We ran PBE on HfZrGe2O8 in I-4 and found that its static εr is 19.
We ran PBE on HfPtP2Cl2 in P2/m and found that its E_form is -0.5 eV atom⁻¹.
We ran PBEsol on Al in Im-3m and found that its ρ_calc is 2.702 g/cm³, its mean NN distance is 2.782 Å, its unit cell dimension a is 3.213 Å and its shortest Al nearest-neighbor distance is 2.782 Å. Experiment gives Al (phase not stated) a density of 2.7 g/cm³ (293 K, cubic).
We ran PBE on Co12Ni8B6Sb3 in Fm-3m and found that its net magnetic moment μ is 0.5 μ_B/atom.
When WP in F-43m is calculated with r²SCAN, the E_form is 0.6 eV atom⁻¹.
When TiVSi2 in Immm ([001] axis strained uniaxially by +2%) is calculated with PBEsol, the longest Ti bond length in the first coordination shell is 2.810 Å and the avg. transverse strain εT is -0.943 %.
We ran PBE+D3(BJ) on Pb3HgSe4 in Pm (remark: doubtful: the gap is so narrow that the bands may be crossed or inverted) and found that its calculated minimum direct energy gap is 0.939 eV.
When Co3Ni3Sn4S4 in Cm ((001) plane strained biaxially by +1.6%, remaining dimensions unchanged) is calculated with PBEsol, the mean density of states in a window of roughly ±0.4 eV centred on EF is 0.658 states/eV per atom, the strain energy per atom is 5.723 meV/atom and the average in-plane stress (tensile positive) is 3.510 GPa.
When Mg3GaAlO6 in R3m ([0001] axis strained uniaxially by +1.5%) is calculated with r²SCAN (remark: doubtful), the directionally averaged hole effective mass (harmonic mean) is 2.828 m_0.
We ran PBEsol on a two-dimensional structure of CrAsS4 (remark: not the ground state; doubtful: the k-mesh, or the interpolation on it, may be too coarse) and found that its net magnetic moment μ is 0.5 μ_B/atom.
When PdMg in R-3m is calculated with PBEsol, the incompressibility is 101 GPa.
When Ga2AlN3 in Immm ([001] axis strained uniaxially by +0.5%) is calculated with r²SCAN, the electron effective mass m* is 0.30 m_0.
We ran PBE on AlGaN2 in P3m1 (-1.5% uniaxial strain along [1-100]) and found that its directionally averaged hole effective mass (harmonic mean) is 0.582 m_0, its strain energy per atom is 2.318 meV/atom and its uniaxial stress (tension positive) is -4.450 GPa.
When FeCo2Ni in P4/mmm ([100] axis strained uniaxially by -1%) is calculated with RPBE, the mean density of states in a window of roughly ±0.2 eV centred on EF is 0.850 states/eV per atom, the spin polarisation of the electronic states near the Fermi level is -58.04 % and the maximum site-projected spin moment is 2.536 μB.
When delafossite LuAgO2 in R-3m (+1.5% uniaxial strain along [11-20]) is calculated with HSE06@PBE, the calculated minimum direct energy gap is 4.473 eV.
We ran PBE on CrFeO3 in R-3 (-2.4% uniaxial strain along [0001]) and found that its maximum site-projected spin moment is 3.765 μB, its strain energy per atom is 3.498 meV/atom and its uniaxial stress (tension positive) is -4.404 GPa.
We ran PBE on Co2C in Pnnm and found that its calculated band gap is 0.0 eV.
When GeSi3 in P3m1 (at 2 GPa) is calculated with TPSS, the electron effective mass m* is 0.27 m_0.
We ran SevenNet-0 (machine-learned potential) on SrPb3 in Pm-3m (-3% biaxial strain parallel to (001)) and found that its strain energy per atom is 6.858 meV/atom and its average in-plane stress (tensile positive) is -1.190 GPa.
We ran PBE on RuRhCo2 in Cm (+1% biaxial strain in the (010) plane) and found that its mean density of states in a window of roughly ±0.2 eV centred on EF is 1.321 states/eV per atom, its average band velocity magnitude at EF is 2.699 10⁵ m/s, its spin polarisation of the electronic states near the Fermi level is -1.47 %, its maximum site-projected spin moment is 1.474 μB, its strain energy per atom is 2.959 meV/atom and its average in-plane stress (tensile positive) is 4.019 GPa.
When K4ZnP2 in R-3m (+3% shear strain between [0001] and [1-100]) is calculated with SCAN, the calculated band gap is 1.3 eV.
We ran PET-OMat-S (machine-learned potential) on ordered Ge0.125Si0.875 in P-43m (remark: without LO-TO splitting) and found that its maximum zone-center phonon frequency (no LO-TO splitting) is 494 cm⁻¹.
We ran WC on InAlO3 in Pm-3m and found that its mean density of states in a window of roughly ±0.2 eV centred on EF is 0.264 states/eV per atom.
When CuInO2 in P4mm is calculated with PBEsol, the V/N is 12 Å³ per atom. As measured, CuInO2 (R-3m) has a volume of 13.60 Å³/atom (diffraction).
We ran PBEsol on CdSTe4 in Pmn2_1 and found that its mean density of states in a window of roughly ±0.4 eV centred on EF is 0.549 states/eV per atom.
When L12 MgAg3 in Pm-3m is calculated with optB88-vdW (remark: doubtful), the mean density of states in a window of roughly ±0.2 eV centred on EF is 0.282 states/eV per atom and the average band velocity magnitude at EF is 12.95 10⁵ m/s.
When D019 V3Sn in P63/mmc (at 8 GPa) is calculated with r²SCAN, the volumetric strain is -4.629 %.
We ran HSE06@PBE on spinel ZnIn2O4 and found that its calculated band gap is 2.6 eV.
We ran rev-vdW-DF2 on Pb4SiC3 in P3m1 and found that its mean density of states in a window of roughly ±0.2 eV centred on EF is 0.312 states/eV per atom.
When TiO in Pm-3m is calculated with PBE, the Poisson's ratio (Voigt–Reuss–Hill average) is 0.389, the longitudinal wave speed cL in a polycrystal is 7.646 km s⁻¹, the transverse sound velocity vt of the polycrystalline aggregate is 3.256 km s⁻¹ and the Debye temperature from elastic constants is 488.0 K. When TiO (phase not stated) is measured, the Debye temperature is 410 K.
We ran r²SCAN on TaVO5 in P21/m (-1% uniaxial strain along [100]) (remark: doubtful: the cell's symmetry or starting geometry may have kept it from a lower structure) and found that its calculated minimum direct energy gap is 1.947 eV.
When FePtPdNi in Pmmm (+2% uniaxial strain along [010], other dimensions held) is calculated with WC, the net magnetic moment μ is 1.2 μ_B/atom.